Formula, Symmetry, Case, Method, Remark, Result, observed
MgCu2S2Se, P3m1, -, PBE, -, volume 20.4 Å³ per atom, -
zirconium germanate, Pmn2₁, ε_biax = +1.5% in the (100) plane, r2SCAN, -, volume 11.3 Å³ per atom, unstrained ZrGeO4 (I41/a): volume 10.41 Å³/atom (diffraction)
MoNbAg₂Al₄, Pmm2, ε_biax = -0.8% in the (100) plane, PBE, -, density of states within about 0.2 eV of the Fermi level 0.603 states/eV per atom, -
gallium selenide, -, "2D sheet, uniaxial strain of +0.5% parallel to the shortest primitive vector", PET-MAD-S 1.6 (machine-learned potential), -, lowest optical phonon at the zone centre (negative if imaginary) 54.04 cm⁻¹, -
BaBVO₅, P3₂21, -, PBE+U, -, formation energy -2.90 eV per atom, -
CaMnFeBi₂, I-4m2, -, PBE, -, net magnetic moment 0.97 μB per atom, -
Ca3Ga2N4, C2/c, on the lattice of Ca3Al2N4, GLLB-SC, -, mean electron effective mass 0.30 electron masses, -
NbW, P4/nmm, -, r2SCAN, -, volume 16.9 Å³ per atom, -
Al4NP2Sb, P-4m2, -, PBEsol, doubtful: it includes the strain energy of another functional's geometry, formation energy -0.43 eV per atom, -
CuAl2O2S2, Imma, -, PBEsol, -, formation energy -1.50 eV per atom, -
Al₂NP, R3m, "uniaxial strain ∥ [1-100]: +2%, transverse dimensions constant", PBEsol, -, mean distance to the nearest neighbour 2.033 Å; shortest distance from N to its first shell of neighbours 1.905 Å; longest distance from N to its first shell of neighbours 2.099 Å, -
AlPb₂VO₆, Amm2, -, PET-MAD-S 1.6 (machine-learned potential), -, bulk modulus 110 GPa, -
Pd₃Nb₂S₈, Pbam, -, PBEsol, -, calculated band gap 0.51 eV, -
SnGe2SiO8, Pmmm, -, r2SCAN, doubtful: it includes the strain energy of another functional's geometry, formation energy -2.03 eV per atom, -
molybdenum trioxide, -, 2D sheet, PBE, -, calculated band gap 1.91 eV, -
GaAlP₂, P3m1, +1.5% [0001] uniaxial strain, GFN1-xTB (tight binding), -, volume 22.1 Å³ per atom, -